First-principles data

rock-salt CNb | r2SCAN meta-GGA | near-Fermi-level density of states (DOS, window half-width ≈ 0.2 eV): 0.354 states/eV per atom | ⟨v_F⟩: 8.442 10⁵ m/s
MgS (space group #186), +2% biaxial strain in the (0001) plane | r2SCAN meta-GGA | V/N: 23 Å³/atom; vs observed: unstrained MgS (Fm-3m): volume = 17.61 Å³/atom (diffraction)
B3N4Sc (space group #25), on the lattice of AlB3N4 | DFT-LDA | near-Fermi-level density of states (DOS, window half-width ≈ 0.2 eV): 0.241 states/eV per atom
CdGe2O7Sn (space group #5) | MACE-MPA-0+D3(BJ) (machine-learned potential) | lowest zone-center optical phonon frequency (negative if imaginary): 37.66 cm⁻¹
ordered Hf0.5Zr0.5N (space group #123) | DFT-LDA | V/N: 11 Å³/atom
In4Al2P5Sb (space group Pm) | PBE+D3(BJ) | V/N: 25 Å³/atom
Ga2Y (space group #191) | DFT (PBEsol) | density ρ: 6.257 g/cc | average nearest-neighbor distance: 2.649 angstrom
Ni4GeSi3 (space group R3), +0.5% biaxial strain in the (0001) plane | PW91 | near-Fermi-level density of states (DOS, window half-width ≈ 0.2 eV): 0.358 states/eV per atom
W3MoSe8 (space group Imm2), +1.6% biaxial strain in the (010) plane, other dimensions held | MACE-MPA-0+D3(BJ) (machine-learned potential) | energy relative to the unstrained structure: 7.417 meV atom⁻¹ | avg. in-plane stress (+ = tension): 3.486 GPa
B2GaN2P (space group #156), at 5 GPa | PW91 | conduction-band effective mass: 0.40 mₑ
PdPtSi4Ti2 (space group #6) | DFT (PBE) | near-Fermi-level density of states (DOS, window half-width ≈ 0.2 eV): 0.361 states/eV per atom
Ba6SrV10 (space group #166) | DFT (PBE) | V/N: 30 Å³/atom
AsCr2 (space group #129) | DFT-LDA | magnetic moment: 0.0 μB/atom
In3P2Sb (space group #119), at 1.5 GPa | SevenNet-l3i5 (machine-learned potential) | lowest zone-center optical phonon frequency (negative if imaginary): 49.82 cm⁻¹
RuScZn2 (space group #225) | DFT (PBE) | near-Fermi-level density of states (DOS, window half-width ≈ 0.2 eV): 1.086 states/eV per atom | ⟨v_F⟩: 3.310 10⁵ m/s
ordered Zr0.5Ti0.5N (space group #166) | SCAN | near-Fermi-level density of states (DOS, window half-width ≈ 0.2 eV): 0.376 states/eV per atom